Calculated properties

| Formula | Space group | System | lab value | Method | Result |
|---|---|---|---|---|---|
| Cu₂Pt | #139 | - | - | DFT (PBEsol) | unit-cell edge length a 2.775 Å; c 9.814 Å; mass density 14.16 g/cm³; mean nearest-neighbor separation 2.510 Å |
| Cr₂O₉SrTi₂ | #59 | - | - | PBE+U | unit-cell edge length a 3.893 Å; b lattice parameter 14.32 Å; c 6.268 Å |
| GeO₈Si₂Zr | #12 | at a pressure of 2 GPa | - | DFT (r2SCAN) | unit-cell edge length a 8.745 Å; b lattice parameter 5.797 Å; c 4.413 Å; mass density 5.168 g/cm³; mean nearest-neighbor separation 1.819 Å; minimum first-shell distance around O 1.754 Å |
| AgInLi₄Sn₂ | #166 | [112̄0] axis strained uniaxially by -1.5% | - | DFT (PBE) | unit-cell edge length a 4.746 Å; c 23.17 Å; mass density 5.454 g/cm³; mean nearest-neighbor separation 2.831 Å; minimum first-shell distance around Ag 2.837 Å; distance from silver to the furthest atom in its first coordination sphere 2.882 Å |
| Cs2PdI6 | I4/mmm | - | a = 8.987, c = 9.24 Å (single crystal, single-crystal X-ray diffraction) | DFT (PBEsol) | unit-cell edge length a 8.865 Å; c 8.970 Å; mass density 5.341 g/cm³; mean nearest-neighbor separation 2.970 Å; minimum first-shell distance around I 2.629 Å; distance from iodine to the furthest atom in its first coordination sphere 3.033 Å |
| Co₂GeNiSi | #187 | +3% isotropic strain within the (0001) plane | - | DFT (PBE) | unit-cell edge length a 3.903 Å; c 4.899 Å; mass density 7.123 g/cm³; mean nearest-neighbor separation 2.362 Å; minimum first-shell distance around Ge 2.449 Å; distance from germanium to the furthest atom in its first coordination sphere 2.560 Å |
| Co₆Ga₂Mn₃Sn | #164 | [0001] axis strained uniaxially by -1.2% | - | DFT (PBEsol) | unit-cell edge length a 4.055 Å; c 9.825 Å; mass density 9.218 g/cm³; mean nearest-neighbor separation 2.405 Å; minimum first-shell distance around Mn 2.380 Å; distance from manganese to the furthest atom in its first coordination sphere 2.899 Å |
| HfTa2Nb2C5 | Cm | -0.8% biaxial strain in the (001) plane | - | DFT (PBEsol) | unit-cell edge length a 10.05 Å; b lattice parameter 4.429 Å; c 7.054 Å; mass density 11.81 g/cm³; mean nearest-neighbor separation 2.211 Å; minimum first-shell distance around Nb 2.215 Å |
| MoN₄NbTi₂ | #156 | [11̄00] axis strained uniaxially by -0.5% | - | DFT (PBE) | unit-cell edge length a 2.889 Å; c 11.19 Å; mass density 6.970 g/cm³; mean nearest-neighbor separation 2.149 Å; minimum first-shell distance around Mo 2.145 Å; distance from molybdenum to the furthest atom in its first coordination sphere 2.161 Å |
| α-tungsten monoboride | #141 | +1.6% isotropic strain within the (001) plane | unstrained WB (I41/amd): density 15.2 g/cm³ (298 K); unstrained WB (α-MoB type, tetragonal, I41/amd): a = 3.115, c = 16.92 Å | DFT (r2SCAN) | unit-cell edge length a 3.183 Å; c 16.71 Å; mass density 15.28 g/cm³; mean nearest-neighbor separation 2.128 Å; minimum first-shell distance around W 2.349 Å; distance from tungsten to the furthest atom in its first coordination sphere 2.449 Å |
| novgorodovaite (CaCH₂O₃Cl) | - | -1.5% isotropic strain within the (001) plane | CaCH2O3Cl (C2/m): b = 7.38 Å (single crystal, 297 K, single-crystal X-ray diffraction, on the paper's own axes) | DFT (r2SCAN) | unit-cell edge length a 9.659 Å; b lattice parameter 7.224 Å; c 6.890 Å; mass density 2.473 g/cm³; mean nearest-neighbor separation 1.405 Å; minimum first-shell distance around Ca 2.413 Å |
| CoNiRu | #8 | +1.2% isotropic strain within the (100) plane | - | DFT (PBEsol) | unit-cell edge length a 10.84 Å; b lattice parameter 2.576 Å; c 5.116 Å; mass density 10.45 g/cm³; mean nearest-neighbor separation 2.497 Å; minimum first-shell distance around Ni 2.509 Å |